DFT results

Ge4Si3 (I-4m2, no. 119), neutral Ge-on-Si antisite (Ge_Si) (site 2 of 3), periodic cell with 70 atoms by DFT-HSE06 => computed width of the largest electronic gap close to E_F 0.871 eV, computed E_gap (HOMO-LUMO) 0.871 eV
tetradymite-type Bi2Te2Se (R-3m, no. 166) by TASK => computed width of the largest electronic gap close to E_F 1.005 eV, computed E_gap (HOMO-LUMO) 1.005 eV [experimental value: band gap 0.3 eV (kawazulite, rhombohedral tetradymite-type, single crystal, 295 K, infrared reflectance with Kramers-Kronig analysis)]
WZ GaAs, Sb substituting for As (Sb_As), 1 of 24 replaced by HLE16 => computed width of the largest electronic gap close to E_F 0.648 eV, computed E_gap (HOMO-LUMO) 0.648 eV [experimental value: undoped GaAs (phase not stated): band gap 1.42 eV (298 K, direct, intrinsic)]
baddeleyite-type TiO2 (P21/c), As substituting for Ti, 12.5% As by DFT-HSE06 (remark: doubtful: a missing or small moment may come from starting with too little spin, or none) => computed width of the largest electronic gap close to E_F 2.514 eV, computed E_gap (HOMO-LUMO) 0.000 eV, net μ_spin per cell 0.000 μB, maximum site-projected spin moment 0.000 μB [experimental value: TiO2 (TiO2(B)): band gap 3.0 eV (n-type)]
YSiTe3 (P-31m, no. 162), Cl substituting for Te (Cl_Te), 1 of 18 replaced by TASK => computed width of the largest electronic gap close to E_F 1.459 eV, computed E_gap (HOMO-LUMO) 0.000 eV
Al4PAs3 (P-4m2, no. 115) by r2SCAN0 => computed width of the largest electronic gap close to E_F 2.864 eV, computed E_gap (HOMO-LUMO) 2.864 eV
In6AlPAs6 (Imm2, no. 44) by r2SCANh => computed width of the largest electronic gap close to E_F 0.885 eV, computed E_gap (HOMO-LUMO) 0.885 eV
LT-TiPtGe by HISS => computed width of the largest electronic gap close to E_F 1.677 eV, computed E_gap (HOMO-LUMO) 1.677 eV
Ba4P2S (I41/amd, no. 141), N substituting for P (N_P), 1 of 8 replaced by DFT-HSE06 => computed width of the largest electronic gap close to E_F 1.746 eV, computed E_gap (HOMO-LUMO) 1.746 eV
LiCa2TcH6 (Fm-3m, no. 225), neutral interstitial O (O_i), periodic cell with 40 atoms by DFT-HSE06 => computed width of the largest electronic gap close to E_F 2.994 eV, computed E_gap (HOMO-LUMO) 2.994 eV
SnGe3Te4 (Pm, no. 6), neutral Sn-on-Te antisite (Sn_Te) (site 4 of 4), periodic cell with 32 atoms by DFT-HSE06 => computed width of the largest electronic gap close to E_F 0.301 eV, computed E_gap (HOMO-LUMO) 0.000 eV
Mg2ScSbO6 (R3, no. 146), neutral Sc vacancy (V_Sc), periodic cell with 40 atoms by DFT-HSE06 => computed width of the largest electronic gap close to E_F 2.916 eV, computed E_gap (HOMO-LUMO) 1.859 eV, net μ_spin per cell 3 μB, maximum site-projected spin moment 0.733 μB
InGaSSe, Pb substituting for Ga (Pb_Ga) in a sheet, 1 of 9 replaced by DFT-r2SCAN => computed width of the largest electronic gap close to E_F 0.607 eV, computed E_gap (HOMO-LUMO) 0.298 eV
CaMgSc4O8 (R3m, no. 160), Cd substituting for Sc (Cd_Sc) (4-fold site), 1 of 16 replaced by DD-r2SCANH => computed width of the largest electronic gap close to E_F 5.275 eV, net μ_spin per cell 1 μB, maximum site-projected spin moment 0.165 μB
2H-SnS2 (P-3m1, no. 164), Pt substituting for Sn (Pt_Sn), 1 of 9 replaced by DFT-PBEsol => computed width of the largest electronic gap close to E_F 1.427 eV, computed E_gap (HOMO-LUMO) 1.427 eV [experimental value: undoped SnS2 (P-3m1): band gap 2.29 eV (300 K, piezoreflectance)]
Zn4S3Se (P63mc, no. 186), P substituting for Se (P_Se), 1 of 6 replaced by DFT-HSE06 => computed width of the largest electronic gap close to E_F 2.364 eV, computed E_gap (HOMO-LUMO) 0.000 eV
kesterite Cu2ZnGeTe4, Na substituting for Cu (Na_Cu) (site 2 of 2), 1 of 8 replaced by DFT-HSE06 (remark: doubtful) => computed width of the largest electronic gap close to E_F 0.835 eV
LaTaN2O (Pbcm, no. 57), neutral Ta vacancy (V_Ta), periodic cell with 40 atoms by r2SCAN+D3(BJ) => computed width of the largest electronic gap close to E_F 0.891 eV, computed E_gap (HOMO-LUMO) 0.000 eV [experimental value: undoped LaTaN2O (perovskite): optical gap 2.0 eV (powder, 298 K, diffuse reflectance onset)]
Na4Ag2PSb (Amm2, no. 38), neutral Na-on-Ag antisite (Na_Ag), periodic cell with 32 atoms by DFT-r2SCAN => computed width of the largest electronic gap close to E_F 0.710 eV, computed E_gap (HOMO-LUMO) 0.710 eV
GeSi6 (R-3m, no. 166), Sn substituting for Ge (Sn_Ge), 1 of 8 replaced by GW (G0W0 from r2SCAN) => computed width of the largest electronic gap close to E_F 0.883 eV, computed E_gap (HOMO-LUMO) 0.883 eV
CsH (P-6m2, no. 187), Rb substituting for Cs (Rb_Cs), 1 of 18 replaced by DFT-HSE06 => computed width of the largest electronic gap close to E_F 3.550 eV, computed E_gap (HOMO-LUMO) 3.550 eV [experimental value: CsH (Fm-3m): band gap 4.4 eV (at zero pressure)]
AsS2 (P21, no. 4), Fe substituting for S (Fe_S) (site 4 of 8), 1 of 16 replaced by SCAN+rVV10 => computed width of the largest electronic gap close to E_F 0.715 eV, computed E_gap (HOMO-LUMO) 0.715 eV
Ra2PdO3 (Immm, no. 71) by DFT-HSE06 => computed width of the largest electronic gap close to E_F 1.453 eV, computed E_gap (HOMO-LUMO) 1.453 eV
HgZn3Se2Te2 (R3m) by DFT-HSE06 => computed width of the largest electronic gap close to E_F 0.475 eV, computed E_gap (HOMO-LUMO) 0.475 eV
Lu2C3N6 (R32, no. 155) by DFT-HSE06 => computed width of the largest electronic gap close to E_F 4.952 eV, computed E_gap (HOMO-LUMO) 4.952 eV
Mg3Zn3S4Se2 (Cm, no. 8), neutral Zn vacancy (V_Zn) (site 2 of 3), periodic cell with 36 atoms by mBEEF => computed width of the largest electronic gap close to E_F 1.696 eV, computed E_gap (HOMO-LUMO) 1.696 eV
GaS (R-3m, no. 166), Ru substituting for Ga (Ru_Ga), 1 of 14 replaced by r2SCAN+D3(BJ)-ATM => computed width of the largest electronic gap close to E_F 0.520 eV, computed E_gap (HOMO-LUMO) 0.000 eV [experimental value: GaS (3-layer polytype, R-3m): band gap 2.55 eV (film, room-temperature photoluminescence)]
Ge2Si (Cm, no. 8) by SCAN => computed width of the largest electronic gap close to E_F 0.398 eV, computed E_gap (HOMO-LUMO) 0.398 eV
orthorhombic CuGeO3, Se substituting for Ge (Se_Ge), 25% Se doping by optB88-vdW (remark: not the ground state; doubtful) => computed width of the largest electronic gap close to E_F 1.207 eV [experimental value: undoped CuGeO3 (Pmma): optical gap 3.5 eV (roughly, at an unstated temperature, from the absorption edge)]
BaOsF6 (R-3m, no. 166), La substituting for Ba (La_Ba), 1 of 4 replaced by DFT-r2SCAN (remark: doubtful) => computed width of the largest electronic gap close to E_F 1.423 eV
Pb4SSe2Te (P-1), neutral Te-on-S antisite, 32-atom cell by DFT-r2SCAN => computed width of the largest electronic gap close to E_F 0.772 eV, computed E_gap (HOMO-LUMO) 0.772 eV
NaBiHf2O6 (R3, no. 146), neutral Na-on-Hf antisite (Na_Hf) (site 2 of 2), periodic cell with 40 atoms by DFT-HSE06 => computed width of the largest electronic gap close to E_F 2.329 eV, computed E_gap (HOMO-LUMO) 1.239 eV, net μ_spin per cell 1 μB, maximum site-projected spin moment 0.221 μB